Calculations on monoclinic HfSeS [P21/m, #11] with DD-r2SCANH with spin-orbit coupling yield a calculated band gap E_g of 1.52 eV.

Calculations on cubic MgNi2O4 [Fd-3m, #227] with r²SCAN yield a calculated band gap E_g of 0.00 eV.

Calculations on KVOF3 [Aea2] with r2SCAN+rVV10 yield a calculated band gap E_g of 2.22 eV.

With HSE06, we obtain for Ruddlesden-Popper Sr2TiO4 a calculated band gap E_g of 3.52 eV. Experiment gives it a band gap of 3.5 eV (powder, UV-Vis against BaSO4).

With HSE06, we obtain for tetragonal InOF [P42/m, #84] a calculated band gap E_g of 3.13 eV.

With HSE06 with spin-orbit coupling, we obtain for tetragonal Na2ZnSiTe4 [I-42m, #121] a calculated band gap E_g of 1.07 eV.

With r2SCAN+U, we obtain for monoclinic FeSbO2F4 [Cc, #9] a calculated band gap E_g of 2.97 eV.

With HSE06, we obtain for BaNiP2 [Cmcm] a calculated band gap E_g of 1.19 eV.

Calculations on hexagonal AgBiS2 [P63/mmc, #194] with r2SCAN+D4 yield a calculated band gap E_g of 1.01 eV. Experimentally, AgBiS2 (alloy, Fm-3m) has a band gap of 0.79 eV (photothermal deflection spectroscopy).

With HSE06, we obtain for trigonal K2NiCl6 [P-3m1, #164] a calculated band gap E_g of 1.65 eV.

With r2SCAN+rVV10, we obtain for tetragonal Sr2NbMoO6 [P4/mbm, #127] a calculated band gap E_g of 0.00 eV.

Calculations on rhombohedral Ca4PtP2 [R-3m, #166] with HSE06 yield a calculated band gap E_g of 0.59 eV.

Calculations on monoclinic AuRhTeBr2 [P21/m, #11] with HSE06 yield a calculated band gap E_g of 1.71 eV.

With r2SCAN+rVV10, we obtain for HfTiN2Cl2 [Pmm2] a calculated band gap E_g of 1.26 eV.

Calculations on tetragonal LiMnAs [P4/nmm, #129] with HSE06 yield a calculated band gap E_g of 1.41 eV.

With HSE06, we obtain for SeBr4 [I-43m] a calculated band gap E_g of 3.01 eV.

With r²SCAN, we obtain for triclinic OsSi4As3P [P1, #1] a calculated band gap E_g of 1.61 eV.

With HSE06, we obtain for hexagonal LiBaVO4 [P63, #173] a calculated band gap E_g of 5.55 eV.

Calculations on tetragonal Cs3Sr2Br2Cl5 [I4/mmm, #139] with r2SCAN0 yield a calculated band gap E_g of 6.84 eV.

Calculations on cubic Cs2AgBiI6 [Fm-3m, #225] with HSE06 yield a calculated band gap E_g of 1.38 eV.

With HSE06, we obtain for Na2CuSb [F-43m] a calculated band gap E_g of 0.58 eV.

Calculations on cubic Ba2HfSnO6 [Fm-3m, #225] with r²SCAN yield a calculated band gap E_g of 4.85 eV.

Calculations on rhombohedral Y3SbTe3 [R3m, #160] with HSE06 yield a calculated band gap E_g of 0.71 eV.

Calculations on Ba4Bi2S [P21/c] with PBE yield a calculated band gap E_g of 0.72 eV.

Calculations on barytocalcite BaCa(CO3)2 with r²SCAN yield a calculated band gap E_g of 5.40 eV.

With HSE06, we obtain for rhombohedral NaLi4F5 [R-3m, #166] a calculated band gap E_g of 10.12 eV.

Calculations on tetragonal SrCu2SiTe4 [I-42m, #121] with HSEsol yield a calculated band gap E_g of 0.83 eV.

Calculations on Cs3Pb3BiSb2 [P3m1] with HSE06 with spin-orbit coupling yield a calculated band gap E_g of 0.07 eV.

Calculations on rhombohedral SiAsH [R-3, #148] with HSE06 yield a calculated band gap E_g of 2.77 eV.

With DD-RSH-CAM, we obtain for tetragonal Li2BeH4 [P-42c, #112] a calculated band gap E_g of 8.41 eV.

With DD-r2SCANH with spin-orbit coupling, we obtain for trigonal Ba3Bi2TeO9 [P-3c1, #165] a calculated band gap E_g of 2.85 eV.

Calculations on orthorhombic CaCuO2Br [P2221, #17] with r2SCANh yield a calculated band gap E_g of 0.81 eV.